First-principles data

formula & symmetry & expt. & theory & volume per atom [Å3/atom] \\
\hline
wolframite-type MgMoO4 & - & MgMoO4 (C2/m): volume 13.23 Å³/atom (293 K, diffraction) & r2SCAN meta-GGA & 10.8 \\
Pd3Au2H (palladium gold hydride) & Imm2, orthorhombic & - & r2SCAN meta-GGA & 14.0 \\
Ca6VO8 (calcium vanadium oxide) & Fm-3m, cubic & - & r2SCAN meta-GGA & 13.8 \\
ordered In1.5Ga0.5O3 & R-3, rhombohedral & - & r2SCAN meta-GGA & 12.2 \\
Sr2Al6O11 (strontium aluminum oxide) & Pnnm, orthorhombic & volume 11.84 Å³/atom (diffraction) & r2SCAN meta-GGA & 11.8 \\
Hf2Te (hafnium telluride) & P6_3/mmc, hexagonal & - & optB86b-vdW & 23.2 \\
Na2HgSnS4 (sodium mercury tin sulfide) & I-4, tetragonal & - & HSE06 hybrid DFT & 27.2 \\
OsSi & Pm-3m & OsSi (P213): volume 13.22 Å³/atom (diffraction) & r2SCAN meta-GGA & 12.7 \\